Simulation summary

Experiment gives unstrained Si (4-layer polytype, P63/mmc) a highest zone-centre phonon of 516 cm⁻¹ (powder, Raman at room temperature). At the GGA-PBEsol level, hexagonal diamond Si (applied [1-100]–[11-20] shear of +1.5%) (remark: without LO-TO splitting) shows a maximum zone-center phonon frequency (no LO-TO splitting) of 505 cm^-1.